[r2SCAN+SOC] YRhIn₂ (space group Cmcm, No. 63): density of states within about 0.2 eV of the Fermi level = 0.519 states/eV per atom
[HSE06 hybrid DFT] AlInGaBSb3As (space group Pm): calculated band gap = 0.00 eV
[HSE06 hybrid DFT] WNbS2TeSe (space group Pm): density of states within about 0.4 eV of the Fermi level = 0.288 states/eV per atom
[r2SCAN+D3(BJ)] BAl₃P₃As (space group P3m1, No. 156) (remark: doubtful): static permittivity = 10.0
[r2SCAN+D3(BJ)] scheelite-type ScVO₄ (space group I4₁/a, No. 88), +0.75% biaxial strain parallel to (001): volume = 10.4 Å³/atom; vs observed: unstrained ScVO4 (I41/amd): volume 11.72 Å³/atom (diffraction)
[HSE06 hybrid DFT] Ir₂PtNi (space group I-4m2, No. 119), -0.75% biaxial strain parallel to (001): volume = 13.3 Å³/atom
[PET-MAD-S 1.6 (machine-learned potential)] V4C3 (space group Cmmm): energy of formation = -0.66 eV/atom
[DFT (PBEsol)] CaIrCoSi₂ (space group I-4m2, No. 119): resistivity times mean free path, ρλ (in the basal plane) = 18.50 10⁻¹⁶ Ω m², resistivity times mean free path, ρλ (along c) = 12.24 10⁻¹⁶ Ω m², Poisson's ratio (Hill average) = 0.237, longitudinal speed of sound in a polycrystal = 5.880 km/s, transverse speed of sound in a polycrystal = 3.454 km/s, elastic Debye temperature = 456.7 K
[HSE06 hybrid DFT] NaGaO2 (space group I-42d), -3% biaxial strain in the (100) plane, other dimensions held: calculated smallest direct gap = 4.705 eV
[HSE12s+SOC] LaGaOSeS (space group P2₁/m, No. 11) (remark: doubtful): hole mass (harmonic mean over directions) = 0.577 m_e
[MACE-MPA-0 (machine-learned potential)] BaCaS₂O₈ (space group R-3, No. 148): lowest optical phonon at the zone centre (negative if imaginary) = 65.61 cm⁻¹
[DFT (PBEsol)] Cd₃Hg₂S₄Te (space group Imm2, No. 44), -3% biaxial strain parallel to (100) (remark: doubtful: it relaxed to a cell whose proportions differ from the given one's by over 8%; without LO-TO splitting): top optical phonon = 286 cm-1
[r2SCAN meta-GGA] Li₃TaO₄ (space group C2/m, No. 12): volume = 9.3 Å³/atom; vs observed: Li3TaO4 (C2/c): volume 9.43 Å³/atom (293 K, diffraction)
[HSE06 hybrid DFT] YScLu₄Ta₂O₁₄ (space group C2/m, No. 12) (remark: doubtful: the cell and its end members may not have kept one structure): energy of mixing from YLu2TaO7 and ScLu2TaO7 in the Cmcm structure = -3.678 meV/atom
[DFT-LDA] GaAlTeS (space group P3m1, No. 156), -2.4% biaxial strain parallel to (0001): volume = 24.3 Å³/atom
[LAK] anatase HfO₂ (remark: doubtful: it includes the strain energy of another functional's geometry): energy relative to the Pca21 structure = -25.24 meV/atom